compound  space group  case  functional  remark  result  measured
orthorhombic Th3C  Immm  -  DFT-r2SCAN  -  density 10.95 g/cm³; cohesive energy 6.53 eV/atom; states at Fermi level 0.94 per eV per atom  -
monoclinic KNaNb2O6  Pm  -  DFT-r2SCAN  -  volume 12.7 Å³ per atom  -
cubic Fe2Co3NiGe2  Pn-3m  -  DFT-r2SCAN  -  density 8.77 g/cm³; energy above competing phases 53 meV/atom; cohesive energy 4.66 eV/atom; states at Fermi level 0.38 per eV per atom  -
tetragonal AmIn  P4/mmm  -  DFT-r2SCAN  -  magnetic moment 0.00 μB per atom  -
cubic MnFeN2  F-43m  -  DFT-r2SCAN  -  spin polarisation of a current along its best direction 16 %; largest altermagnetic splitting 0.36 eV; mean altermagnetic splitting 0.102 eV; lead of the best altermagnetic order over the best other 40.8 meV per magnetic atom  -
YTh2SiN5  P-4c2  -  G0W0 with the Wannier-Mott model (from r²SCAN)  with the binding by the Wannier-Mott model  calculated optical gap by G0W0 and the Bethe-Salpeter equation 2.64 eV  -
hexagonal Mg3BN3  P6_3/m  compare: mixture  BEEF-vdW  -  formation energy in BEEF-vdW -0.805 eV per atom; spread of the formation energy over BEEF-vdW's ensemble 0.246 eV per atom; spread of the energy above the mixture of its competing phases 26 meV per atom; share of the ensemble in which it lies below the mixture of its competing phases 2 %  -
CsNaCu6S4  R3m  -  DFT-r2SCAN  -  electronic permittivity by r2SCAN 4.82  -
CeNCl  P4/nmm  -  DFT-r2SCAN  -  density 5.78 g/cm³; cohesive energy 5.51 eV/atom  -
Lu2I2Br  C2/m  -  DFT-HSE06  -  calculated band gap 1.00 eV  -
Tl5InTe3  P31m  -  DFT-HSE06  -  calculated least direct gap 0.21 eV  -
hexagonal Y3IrPd2Tl3  P-6  -  DFT-r2SCAN  -  magnetic moment 0.00 μB per atom  -
MgZrN2  Fd-3m  -  DFT-PBE  -  formation energy -1.35 eV per atom  -
monoclinic Lu2Y3P4  C2/m  -  DFT-r2SCAN  -  calculated band gap 0.00 eV  -
triclinic MoO3  P-1  treated as non-magnetic  r²SCAN+rVV10  -  shear modulus 38 GPa; Young's modulus 91.9 GPa  -
Ru2CuAu  Pmm2  -  DFT-r2SCAN  -  formation energy 0.32 eV per atom  -
TbPdAuGe  Pna21  -  DFT-PBE  -  density 11.37 g/cm³; energy above competing phases 63 meV/atom; states at Fermi level 0.40 per eV per atom  -
cubic CdTe  Fm-3m  -  DFT-PBE  -  volume 36.7 Å³ per atom  CdTe (F-43m): volume 34.01 Å³/atom (diffraction)
cubic NiZnGe  F-43m  -  DFT-r2SCAN  -  shear modulus 37 GPa; Young's modulus 101 GPa  -
monoclinic Fe2O3  C2/m  -  DFT-HSE06  -  band gap by HSE06 3.15 eV  Fe2O3 (hematite, R-3c): band gap 2.2 eV (direct)
Fe8Co7Rh3  P4/mbm  -  DFT-r2SCAN  -  largest atomic moment 3.16 μB; magnetisation 2.16 T; size of the spin polarisation at Fermi level 50 %; lead of parallel spins over the best other order 135 meV per magnetic atom  -
tetragonal CuCdF4  I4/mcm  -  DFT-PBE  -  density 5.41 g/cm³; energy above competing phases -2 meV/atom; cohesive energy 3.33 eV/atom  -
AcGeO2N  P21  -  DFT-HSE06  -  magnetic moment 0.00 μB per atom  -
tetragonal LiAgS  P4_2/ncm  -  DFT-PBEsol  -  magnetic moment 0.00 μB per atom  -